Computed values

Experimentally, Mo (Im-3m) has a volume of 15.59 Å³/atom (diffraction). With PBE+D3, we obtain for Mo a volume of 15.3 A^3/atom. With DD-RSH-CAM with spin-orbit coupling, we obtain for Ba$_{4}$B$_{11}$O$_{20}$F (space group Cmc2$_{1}$) (geometry optimized with r2SCAN) a calculated minimum vertical gap between the valence and conduction bands of 9.13 eV. With PBE, we obtain for Mn$_{2}$Al$_{3}$Si$_{3}$O$_{11}$(OH)$_{3}$ (space group P2$_{1}$/m) a bulk modulus of 125 GPa. In the lab, HfMo2 (Fd-3m) shows a volume of 17.93 Å³/atom (diffraction). Calculations on HfMo$_{2}$ intermetallic (space group Fd$\bar{3}$m) with PBE0 yield a volume of 17.8 A^3/atom.